DFT results

Formula & Space group & Case & Method & Remark & Result & observed \\
\hline
MnCs$_{2}$S$_{2}$ & No. 72 & uniaxially strained by -2% along [001] & DFT (PBE) & - & largest S–ligand distance in the first coordination shell 2.445 Å; average transverse strain 0.635 % & - \\
Al2Pb & Fm-3m & - & DFT (PBE) & without LO-TO splitting & highest phonon wavenumber at q = 0 (without LO–TO splitting) 150 1/cm & - \\
AlInN$_{2}$ & No. 156 & - & r2SCAN meta-GGA & doubtful: it includes the strain energy of another functional's geometry & enthalpy of formation -0.73 eV/atom & - \\
sellaite (magnesium fluoride) & - & under biaxial strain of -3.6% in the (001) plane & PBE+D3 & without LO-TO splitting & highest phonon wavenumber at q = 0 (without LO–TO splitting) 536 1/cm & unstrained MgF2 (P42/mnm): highest zone-centre phonon = 515 cm⁻¹ (polarized Raman scattering at room temperature) \\